With GW (G0W0@r²SCAN), we obtain for SrTeO<sub>3</sub> (space group No. 160) a calculated band gap of 3.02 eV.
With r²SCAN+rVV10, we obtain for CaNi<sub>3</sub> (space group No. 166) a volume of 14.0 Å³/atom.
Calculations on NaSi (space group No. 15) (NM calculation) with r2SCAN yield a volume of 23.7 Å³/atom. As measured, NaSi (C2/c) has a volume of 24.23 Å³/atom (293 K, diffraction).
With PBE, we obtain for orthorhombic perovskite ErAlO<sub>3</sub> a shear modulus of 114 GPa and a Young's modulus of 287 GPa.
With PBE, we obtain for Pb<sub>2</sub>BrF<sub>3</sub> (space group No. 164) a density of 7.63 g/cm³, an energy above competing phases of 58 meV/atom and a cohesive energy of 3.75 eV/atom.
Calculations on CsFeO<sub>2</sub> (space group No. 62) with r2SCAN yield a density of 4.92 g/cm³ and a cohesive energy of 4.55 eV/atom.
With r2SCAN, we obtain for Ga<sub>6</sub>P<sub>7</sub>H<sub>3</sub> (space group No. 146) a density of 3.64 g/cm³, an energy above competing phases of 44 meV/atom and a cohesive energy of 3.34 eV/atom.
With r²SCAN+rVV10, we obtain for Th<sub>2</sub>Se<sub>3</sub>S (space group No. 11) a volume of 24.5 Å³/atom.
Calculations on AgAuF<sub>8</sub> (space group No. 5) with PBE yield a volume of 16.4 Å³/atom.
With PBE, we obtain for BH<sub>3</sub> (space group No. 14) (NM calculation) a density of 0.44 g/cm³ and a cohesive energy of 3.30 eV/atom. In experiments on BH3 (phase not stated), the density is 0.577 g/cm³ (90 K).
Calculations on cubic LaCoO<sub>3</sub> with r2SCAN yield a net moment of 0.00 μB/atom. Measurements on LaCoO3 (perovskite, pseudocubic) find a saturation moment per atom of 0.7 μB (10 K, per Co, at 25 kOe in plane; epitaxial film, tensile-strained on SrTiO3/Si(100), SQUID magnetometry).
Calculations on CsSrTeCl (space group P4/nmm) with HSE06, on the structure from r²SCAN+rVV10, of the electrons alone, at long wavelengths yield a refractive index in HSE06 of 1.926 and a birefringence in HSE06 of 0.106.